Simulation summary

Calculations on Co2Al2Si (space group P-3m1, no. 164) with r²SCAN yield a mean atomic volume of 12.6 Å³/atom.

Calculations on BaCu2Ga (space group R-3m, no. 166) with r2SCAN+rVV10 yield a calculated density of 6.28 g/cm³, an energy relative to competing phases of 13 meV per atom, an E_coh of 3.62 eV per atom and a N(EF) of 0.44 per eV per atom.

With r²SCAN, we obtain for CaBe2N2 (space group P-3m1, no. 164) a mean atomic volume of 9.1 Å³/atom. Experimentally, CaBe2N2 (I4/mcm) has a volume of 10.64 Å³/atom (diffraction).

With r2SCAN+rVV10, we obtain for In15RhSe16S8 (space group P1) a calculated density of 4.36 g/cm³, an energy relative to competing phases of 136 meV per atom and an E_coh of 3.40 eV per atom.

Calculations on Mg6TiO8 (space group Fm-3m, no. 225) with r2SCAN+rVV10 yield a bulk modulus B0 of 151 GPa.

With r²SCAN, we obtain for ZrSnO4 (space group P2/c, no. 13) a r2SCAN electronic dielectric constant of 4.38.

Calculations on MnZrI6 (space group P-31c, no. 163) with r2SCAN+rVV10 yield an interlayer sliding barrier of 1.55 meV/Å² and a sliding barrier ΔE_slide (larger value if there are two inequivalent gaps) of 1.55 meV/Å².

With r2SCAN+rVV10, we obtain for orthorhombic MgSiN2 (space group Pna2_1, no. 33) a mean atomic volume of 10.5 Å³/atom.

With r2SCAN+U, we obtain for the Pb2V3O9 (010) surface (space group Cc, no. 9) a H2O adsorption energy (ΔE_ads) at a cationic metal or metalloid center of -0.93 eV, a NH3 adsorption energy (ΔE_ads) at a cationic metal or metalloid center of -0.88 eV and an adsorption energy difference (H2O minus NH3) at a metal or metalloid cation site of -0.04 eV.

With r2SCAN+rVV10, we obtain for CsSc(SeO3)2 (space group Pnma, no. 62) a modulus of elasticity in shear of 19 GPa and a Young's modulus (Y) of 49 GPa.

With r²SCAN, we obtain for the TiNbTc2 (211) surface (space group Fm-3m, no. 225) a γ_surf of 3.01 J m⁻².

With r²SCAN, we obtain for ordered Sr0.75Ca0.25HfO3 (space group Pm, no. 6) a calculated density of 7.48 g/cm³, an energy relative to competing phases of 8 meV per atom and an E_coh of 6.99 eV per atom.

Calculations on the (0001) surface of 1T-RhTe2 (space group P-3m1) with r²SCAN (remark: on (0001), next to Te) yield a r2SCAN activation energy for H2O dissociation from the gas phase of 1.64 eV, a r2SCAN H2O* dissociation barrier of 1.75 eV, an ETS for H2O dissociation in r2SCAN of 1.639 eV and an adsorption energy ΔE_ads of H2O dissociated into neighboring fragments, calculated with r2SCAN of 1.25 eV.

With r²SCAN, we obtain for Hf4GeSb7 (space group Pm) a bulk modulus B0 of 96 GPa.

With GGA-PBEsol, we obtain for Pd2Ag2Al (space group I4/mmm, no. 139) an E_form of -0.49 eV per atom.

With r²SCAN, we obtain for Rh2Pt (space group Pnma, no. 62) a modulus of elasticity in shear of 135 GPa and a Young's modulus (Y) of 350 GPa.

Calculations on Ca12HfTi11(BO3)24 (space group P-1, no. 2) with HSE yield a calculated Eg of 4.91 eV.

With HSE, we obtain for ordered In0.5Ga0.5N (space group I-42d, no. 122) a minimum vertical separation between the two lowest conduction bands near the CBM (HSE06, up to 5 eV) of 2.43 eV.

With r2SCAN+rVV10, we obtain for Sr3CuAu2 (space group Cmcm, no. 63) a modulus of elasticity in shear of 20 GPa and a Young's modulus (Y) of 51 GPa.

Calculations on Ba24MnSn7O40 (space group I-4) with r²SCAN (remark: the magnetic order is undecided) yield a maximum on-site magnetic moment of 2.26 μB, a saturation magnetization of 0.03 T and an energy of the lowest non-ferromagnetic order relative to the ferromagnetic state of 0.0 meV per magnetic atom.

Calculations on SrY2Se4 (space group Pnma) with r2SCAN+rVV10 yield a net spin moment of 0.00 μB/atom.

With r²SCAN, we obtain for LiMo6S8 (space group R-3, no. 148) a mean atomic volume of 18.2 Å³/atom.

With r2SCAN+rVV10, we obtain for AgNb2Te4 (space group C2/m, no. 12) a calculated density of 7.60 g/cm³, an energy relative to competing phases of 33 meV per atom, an E_coh of 4.25 eV per atom and a N(EF) of 0.55 per eV per atom.

Calculations on Tb(SeO3)Cl (space group Pnma, no. 62) with HSE yield a calculated density of 4.65 g/cm³ and an energy relative to competing phases of -55 meV per atom.

With r²SCAN, we obtain for the BaBi2O4 (20-1) surface (space group C2/c, no. 15) a γ_surf of 0.30 J m⁻².

With DD-r2SCANH with spin-orbit coupling, we obtain for ZnAlAsS (space group Pca2_1, no. 29) a calculated Eg of 3.32 eV.

Calculations on the CaNi4O8 (01-12) surface (space group R-3m, no. 166) with r²SCAN yield a γ_surf of 0.94 J m⁻².

Calculations on Ti2VIn (space group P4/mmm) with r²SCAN yield a mean atomic volume of 17.4 Å³/atom.

Calculations on Cu7Cr8VO32 (space group P-1) with r2SCAN+U (remark: the magnetic order is undecided) yield a net spin moment of 0.08 μB/atom.

Calculations on Ga2GeO5 (space group Pnma) with HSE yield a calculated Eg of 4.42 eV.

With r²SCAN, we obtain for the ScFeB4 (041) surface (space group Pbam, no. 55) (nonmagnetic calculation) a γ_surf of 2.55 J m⁻².

With G0W0 from r2SCAN (with r2SCAN's spin-orbit coupling added), we obtain for SnP2O6 (space group Pbca, no. 61) a calculated direct bandgap Eg,dir (G0W0 with SOC) of 6.40 eV and a calculated energy difference between the lowest direct and fundamental quasiparticle gaps (G₀W₀ including spin–orbit coupling) of 0.00 eV.